We ran r2SCAN+SOC on ordered In0.8Ga0.2P0.8Sb0.2 (No. 44) (remark: doubtful: it includes the strain energy of another functional's geometry) and found that its formation energy is -0.32 eV per atom.
We ran GW (G₀W₀@r2SCAN) on InGa7AsP7 (Pm) (far pair) and found that its calculated widest gap near the Fermi level is 2.115 eV and its calculated gap between filled and empty levels is 2.115 eV.
When the (010) surface of La3Al4Ge2 (C2/m) (4.3 Å film) is calculated with rev-vdW-DF2, the calculated band gap is 0.00 eV.
When GaAl2P2Sb (No. 44) is calculated with DFT (r2SCAN), the lattice constant a is 4.032 Å, the lattice constant b is 4.034 Å and the lattice constant c is 17.04 Å.
We ran HISS on V3Ir5 (Amm2) and found that its density of states within about 0.4 eV of the Fermi level is 0.470 states/eV per atom.
We ran PET-OMat-S (machine-learned potential) on W2Si (P-31m) and found that its volume is 18.0 Å³ per atom.
When In-site Al in HfFeRhIn (No. 216) (1 out of 8) is calculated with DFT (r2SCAN) (remark: doubtful: the average over energy may be far from the value at the Fermi level itself, and can even change the other way), the density of states within about 0.4 eV of the Fermi level is 0.321 states/eV per atom.
When the (11-20) surface of MoMnGaC (P-3m1) (4.4 Å film) is calculated with DFT-PBEsol, the net magnetic moment is 0.60 μB per atom.
When SiGe8C (No. 8) is calculated with GFN1-xTB (tight binding), the volume is 21.8 Å³ per atom.
We ran hybrid DFT (HSE06) on a (10-11)-oriented surface of Pt2Ag (No. 164) (13.6 Å thick film) (remark: doubtful: it includes the strain energy of another functional's geometry) and found that its surface energy is 1.66 J/m².
When a neutral Al vacancy (next to 6 Al, 4 Cu and 1 Pt) in Pt2Ni2Cu2Al9 (P-3m1) (45-atom cell) is calculated with DFT-PBEsol, the density of states within about 0.4 eV of the Fermi level is 0.242 states/eV per atom.
We ran r2SCAN+rVV10+SOC on the (010) surface of MgCdHgS3 (Imm2) (6.2 Å film) (remark: doubtful: it includes the strain energy of another functional's geometry) and found that its surface energy is 0.59 J/m².
When C substituting for B (site 3 of 3) in GdB4 (P4/mbm) (1 in 32) is calculated with hybrid DFT (HSE06) (remark: doubtful: it includes the strain energy of another functional's geometry), the substitution energy is 1.52 eV.
When Rb3K2CuAsP (No. 160) is calculated with DFT-PBEsol, the mean electron effective mass is 0.21 electron masses.
We ran DFT-PBEsol on Cs2TiF4Cl2 (No. 12) (remark: doubtful) and found that its hole mass (harmonic mean over directions) is 3.841 m_e.
When Co4Pd3Mn2 (C2/m) is calculated with SevenNet-l3i5 (machine-learned potential), the formation energy is 0.00 eV per atom.
When Cd-site Hg (4-fold site) in Cd2OS (No. 62) (1 out of 16) is calculated with DD-RSH-CAM, the calculated widest gap near the Fermi level is 1.400 eV and the calculated gap between filled and empty levels is 1.400 eV.
We ran AM05 on Ir substituting for Pb in tetragonal PbTiO3 (P4mm) (1 in 8) and found that its calculated widest gap near the Fermi level is 1.391 eV and its calculated gap between filled and empty levels is 0.000 eV.
When tetragonal FeSi2 is calculated with PBEsol+DMFT, the largest lasting moment of a d shell in the paramagnet is 0.178 μB, the largest instantaneous moment of a d shell is 1.573 μB and the mass enhancement of the quasiparticles is 1.353.
We ran DFT-PBEsol on Nb-site Pd in Nb3Se4 (No. 176) (1 out of 12) and found that its substitution energy is 1.78 eV.
When Y8Ni4AlGa3 (I4/mmm) is calculated with BEEF-vdW (remark: doubtful: it includes the strain energy of another functional's geometry), the energy of mixing from Y2NiGa and Y2NiAl in the P4/mmm structure is 1.656 meV/atom.
When Ag-site Pd in ScAgGa (No. 187) (doped with 8.33% palladium) is calculated with DFT (r2SCAN), the lattice constant a is 4.467 Å, the lattice constant c is 3.173 Å, the mean distance from the doped site to its 3 nearest neighbours is 2.558 Å and the change in volume per atom is -0.787 %.
We ran hybrid DFT (HSE06) on a (11-20)-oriented surface of PdNi (No. 156) (4.0 Å thick film) (remark: doubtful: the run may have ended in a false, metastable or unconverged electronic or spin state) and found that its density of states within about 0.2 eV of the Fermi level is 0.120 states/eV per atom, its spin polarisation near the Fermi level is 43.62 % and its largest spin moment on one atom is 1.213 μB.
Experimentally, HfSe2 (P-3m1) has a band gap of 1.13 eV (1T octahedral layered). When 1T-HfSe2 is calculated with HSE06+D3(BJ), the calculated band gap is 1.17 eV.
We ran DFT (LDA) on Hg-site Mn in HgTe (No. 216) (1 out of 16) and found that its net spin moment of the cell is 4.926 μB and its largest spin moment on one atom is 4.608 μB.
We ran MS-PBEl on a neutral As-on-In antisite (site 3 of 3) in In3Ga3As2Sb4 (P3m1) (36-atom cell) and found that its calculated gap between filled and empty levels is 0.000 eV.
We ran MS-PBEl on TiMnSb (No. 129) and found that its density of states within about 0.2 eV of the Fermi level is 0.520 states/eV per atom.
When Si-site Cd in reidite (ZrSiO4) (No. 88) (1 out of 8) is calculated with TM, the net spin moment of the cell is 1.999 μB and the largest spin moment on one atom is 0.202 μB.
When a (100) film of Hf4Fe (about 12 Å thick, with Zr for the outermost Hf) is calculated with v2-sregTM, the work function is 3.64 eV.
When an ultrathin sheet of ordered In0.5Ga0.5Te (No. 164) (3-layer-thick film) is calculated with optB88-vdW (remark: doubtful), the electron affinity is 4.37 eV.
When BiSBr (No. 11) is calculated with r2SCAN+D3(BJ), the mean electron effective mass is 0.35 electron masses.
We ran SevenNet-l3i5 (machine-learned potential) on Sr2BaCd3Pb2Te8 (No. 12) and found that its formation energy is -0.84 eV per atom.